Mn4Ta2O9 (P-3c1): calculated and measured properties

Highest zone-center phonon (calculated without LO-TO splitting)
- lab: 789 cm⁻¹ (polycrystal, 295 K, Raman)
- calculated, r2SCAN+U: 781 cm⁻¹

Lattice constant a
- lab: 5.337 Å (hexagonal, Mn4Nb2O9 type)
- lab: 5.31 Å (trigonal corundum-derived, 298 K, powder X-ray diffraction)
- lab: 5.331 Å (powder, 295 K, X-ray diffraction)
- calculated, PBE+U: 5.382 Å

Band gap
- lab: 3.5 eV (powder, UV-vis diffuse reflectance)
- calculated, r2SCAN+U: 3.14 eV
- calculated, HSE: 4.05 eV
- calculated, r²SCAN: 2.52 eV
- calculated, r2SCANh: 3.69 eV

Bulk modulus
- lab: 153.3 GPa (powder, high-pressure synchrotron XRD)
- calculated, r2SCAN+U: 159 GPa
- calculated, r²SCAN: 160 GPa

Density
- lab: 6.81 g/cm³ (hexagonal, Mn4Nb2O9 type, X-ray density)
- calculated, r²SCAN: 6.93 g/cm³
- calculated, r2SCAN+U: 6.84 g/cm³

Lattice constant c
- lab: 14.333 Å (hexagonal, Mn4Nb2O9 type)
- calculated, PBE+U: 14.52 Å